When Ti8Ru13Ge7 (R3m) is calculated with r²SCAN, the volume is 13.9 Å³ per atom.
When rhombohedral Cu3GeTa3O11 (R-3c) is calculated with r2SCAN+U, the volume is 11.1 Å³ per atom.
When hexagonal niobium phosphide (NbP) (P-6m2) is calculated with r²SCAN, the volume is 16.0 Å³ per atom.
When rock salt germanium monosulfide is calculated with r2SCAN+D4, the volume is 19.4 Å³ per atom. As measured, GeS (Pnma) has a volume of 20.54 Å³/atom (diffraction).
We ran r²SCAN on Hf4AsN4Te (P63/mmc) and found that its volume is 15.7 Å³ per atom.
When monoclinic calcium lutetium oxide Ca3Lu2O6 (C2/m) is calculated with r²SCAN, the volume is 14.4 Å³ per atom.
We ran r²SCAN on δ-vanadyl phosphate and found that its volume is 12.8 Å³ per atom. When VO(PO4) (Pnma) is measured, the volume is 11.87 Å³/atom (diffraction).
We ran r²SCAN on orthorhombic Ac3Si6N11 (Pmmn) and found that its volume is 13.1 Å³ per atom.
We ran r2SCAN+rVV10 on orthorhombic thallium thorium telluride Tl2ThTe3 (Fddd) and found that its volume is 36.9 Å³ per atom.
We ran r2SCAN+rVV10 on rhombohedral Ca2TeSe (R-3m) and found that its volume is 28.8 Å³ per atom.
When Sc3MgB4H (P3m1) is calculated with r²SCAN, the volume is 12.1 Å³ per atom.
When orthorhombic CaTi4SiN3 (Cmcm) is calculated with r²SCAN, the volume is 13.6 Å³ per atom.
When monoclinic potassium lutetium hafnium oxide K2Lu2HfO6 (C2/m) is calculated with r²SCAN, the volume is 16.2 Å³ per atom.
When (AsF5)15(COF4) (Cm) is calculated with r2SCAN+D4, the volume is 14.1 Å³ per atom.
When rhombohedral hafnium indium nitride Hf2In2N (R-3m) is calculated with r²SCAN, the volume is 18.7 Å³ per atom.
We ran r²SCAN on NbP2 (C2/m) and found that its volume is 16.1 Å³ per atom.
When rhombohedral aluminum neptunium oxide AlNp6O12 (R-3) is calculated with r²SCAN, the volume is 14.1 Å³ per atom.
When orthorhombic sodium stannate (Na2SnO3) (Cmcm) is calculated with r²SCAN, the volume is 14.7 Å³ per atom.
When β-molybdenum monoboride (Cmcm) is calculated with r²SCAN, the volume is 10.3 Å³ per atom. As measured, MoB (I41/amd) has a volume of 10.23 Å³/atom (diffraction).
When cubic strontium magnesium molybdate is calculated with r²SCAN, the volume is 12.3 Å³ per atom. Experiment gives Sr2MgMoO6 (P-1) a volume of 12.27 Å³/atom (diffraction).
When Ba2NdSbO6 (R-3) is calculated with r²SCAN, the volume is 15.8 Å³ per atom. Experiment gives Ba2NdSbO6 (Fm-3m) a volume of 15.59 Å³/atom (diffraction).
When triclinic YbHf6O10N2 (P1) is calculated with r2SCANh, the volume is 12.2 Å³ per atom.
When orthorhombic Zr8Ga3Ge11AsTe (Amm2) is calculated with r²SCAN, the volume is 18.7 Å³ per atom.
When triclinic Ge6Si6TeS23 (P1) is calculated with r2SCANh, the volume is 23.7 Å³ per atom.